Calculated properties

According to DFT-PBEsol, Li2MgHgF6 (space group R3) (+3% uniaxial strain along [0001]) has a static k value of 9.8.
At the PET-OMat-S (machine-learned potential) level, NiAu₂ (space group I4/mmm, No. 139) shows a ΔEf of 0.04 eV per atom.
At the DFT (r2SCAN) level, RbCsSc2Se4 (space group P-6m2) (on the lattice of RbCsSc2S4) shows a calculated smallest valence-to-conduction band gap at the same k-point of 2.462 eV.
According to AM05, La2Al2Se3S (space group Pm) (remark: doubtful) has a hole effective mass (harmonic mean over directions) of 0.727 m_e.
At the DFT (r2SCAN) level, InTaO4 (space group Cmmm) shows a G_Hill of 85.53 GPa, a Hill-averaged Young's modulus of 224.4 GPa, a Hill-averaged Poisson ratio of 0.312, a polycrystalline longitudinal sound velocity of 6.248 km/s and a polycrystalline shear wave velocity of 3.266 km/s.
According to HSE06+BSE, HfTi₂GeO₈ (space group Cmmm, No. 65) (cell parameters taken from HfSn₂GeO₈) has an electron–hole binding energy of the lowest direct excitonic state of 0.480 eV and a n(589 nm) with excitonic effects of 2.420.
According to DFT (r2SCAN), Lu2ZrN3 (space group P-3m1) has a mass density of 10.48 g/cm3, a mean nearest-neighbour distance of 2.321 Å, a lattice parameter a of 3.300 Å, a cell parameter along the c axis of 8.116 Å and a mean distance d_avg of the 6 nearest atoms from the Lu site of 2.354 Å.
According to PET-OMat-S (machine-learned potential), CsMgAuSe₂ (space group Cmme, No. 67) has a frequency of the lowest Γ-point optical mode (negative values denote imaginary frequencies) of 24.87 cm-1.
According to hybrid DFT (HSE06), rocksalt PbSe (space group Fm-3m, No. 225) ((110)-plane biaxial strain: +1%, cell clamped out of plane) has a calculated energy gap of 0.74 eV. When unstrained PbSe (Fm-3m) is measured, the band gap is 0.28 eV (300 K, direct).
According to DFT (r2SCAN), ordered Zr₀.₅Ti₀.₅C (space group Pmmn, No. 59) has a room-temperature resistivity of 19.6 uOhm cm.
At the PET-OMAD-S+D3(BJ) (machine-learned potential) level, Sc₂InYN₄ (space group C2/m, No. 12) shows a G_Hill of 120.8 GPa, a Hill-averaged Young's modulus of 299.2 GPa, a Hill-averaged Poisson ratio of 0.239, a polycrystalline longitudinal sound velocity of 7.621 km/s, a polycrystalline shear wave velocity of 4.464 km/s and a Debye characteristic temperature from elastic data of 644.0 K.
At the mBEEF level, Zr6PtSi2 (space group P-62m) shows a ΔEf of -0.75 eV per atom.
According to DFT-PBEsol, Ta4W2Ti3 (space group P-3m1) has a bulk modulus B0 of 196 GPa.
According to DFT (r2SCAN), TiCoAgCu (space group P4mm) has a lattice parameter a of 3.025 Å, a cell parameter along the c axis of 6.023 Å, a mass density of 8.383 g/cm3, a mean nearest-neighbour distance of 2.530 Å, a minimum first-shell distance around Ti of 2.417 Å and a maximum distance from Ti to its first-shell neighbors of 3.130 Å.
According to EAM (force field), L12 NiPt₃ (space group Pm-3m, No. 221) has a frequency of the lowest Γ-point optical mode (negative values denote imaginary frequencies) of 105.8 cm-1.
At the hybrid DFT (HSE06) level, hexagonal Mn₃Ge shows a frequency of the lowest Γ-point optical mode (negative values denote imaginary frequencies) of 92.44 cm-1.
At the SCAN+rVV10 level, B1 AlN shows a volume of 8.1 Å³/atom. Measurements on AlN (P63mc) find a volume of 10.43 Å³/atom (diffraction).
At the PET-OMAD-S (machine-learned potential) level, InCu₂Sn₄ (space group R-3m, No. 166) (biaxial ε∥ = +2%, (11-20) plane) shows a volume of 22.8 Å³/atom.
At the PET-MAD-S 1.6 (machine-learned potential) level, Ca2La4Pd3Pt3 (space group I4/mmm) shows a volume of 23.1 Å³/atom.
According to r2SCAN+D3(BJ)-ATM, 2H-ScCuO2 (space group P63/mmc) (remark: without LO-TO splitting) has a top zone-centre optical mode of 752 cm-1.
At the DFT (r2SCAN) level, CoNi₂Al (space group R-3m, No. 166) shows a calculated energy gap of 0.00 eV.
According to r2SCAN+D3(BJ), 1T-HfS₂ (space group P-3m1, No. 164) (-4.5% [11-20] uniaxial strain) has a lattice parameter a of 3.602 Å, a cell parameter along the c axis of 5.906 Å, a mass density of 6.245 g/cm3, a mean nearest-neighbour distance of 2.508 Å, a minimum first-shell distance around S of 2.508 Å and a maximum distance from S to its first-shell neighbors of 2.544 Å. As measured, unstrained HfS2 (hexagonal, P-3m1) has a = 3.63, c = 5.86 Å and a density of 6.03 g/cm³ (theoretical density).
At the hybrid DFT (HSE06) level, Ti₂Al₃ (space group P4/m, No. 83) shows a frequency of the lowest Γ-point optical mode (negative values denote imaginary frequencies) of 198.7 cm-1.
According to PET-OMAD-S (machine-learned potential), PbPtS₃Se (space group C2/m, No. 12) has a volume of 23.9 Å³/atom.
According to rVV10, MoSSe (space group Cm, No. 8) (remark: without LO-TO splitting) has a top zone-centre optical mode of 411 cm-1. In the lab, MoSSe (Janus 2H-type monolayer, P3m1) shows a highest zone-centre phonon of 444 cm⁻¹ (monolayer, 10 K, Raman).
At the GFN1-xTB (tight binding) level, Ga3AlPAs3 (space group Amm2) (+0.75% biaxial strain in the (001) plane) shows a volume of 23.2 Å³/atom.
According to DFT-PBEsol, ordered In₀.₅Al₀.₂₅Ga₀.₂₅Se (space group P1, No. 1) (biaxial ε∥ = -0.8%, (001) plane) has an E(ε) − E(0) of 0.678 meV per atom and a half-trace of the in-plane stress tensor (compression negative) of -0.539 GPa.
At the hybrid DFT (HSE06) level, TiIrGe (space group P-6m2, No. 187) shows an elastic stiffness c13 of 84.71 GPa, an elastic stiffness c33 of 382.9 GPa, an elastic stiffness c44 of 63.92 GPa, a Hill-averaged Poisson ratio of 0.323, a polycrystalline longitudinal sound velocity of 5.372 km/s and a polycrystalline shear wave velocity of 2.745 km/s.
According to DFT (r2SCAN), FeScF6 (space group R-3) (remark: doubtful) has an electron band mass of 4.75 m_e.
According to DFT (r2SCAN), ceria (CeO2) (space group Fm-3m) (+1.5% uniaxial strain along [001], other dimensions held) has a calculated smallest valence-to-conduction band gap at the same k-point of 2.196 eV. When unstrained CeO2 (cubic fluorite, Fm-3m) is measured, the smallest direct gap is 3.27 eV (powder, UV-vis absorption).
According to DFT-PBEsol, TiSiO₄ (space group F-43m, No. 216) has an electron band mass of 3.62 m_e.
At the DFT-PBEsol level, ordered In₀.₅Al₀.₅As₀.₅Sb₀.₅ (space group Pmm2, No. 25) ((100)-plane biaxial strain: -3.6%, cell clamped out of plane) shows an E(ε) − E(0) of 33.56 meV per atom and a half-trace of the in-plane stress tensor (compression negative) of -5.482 GPa.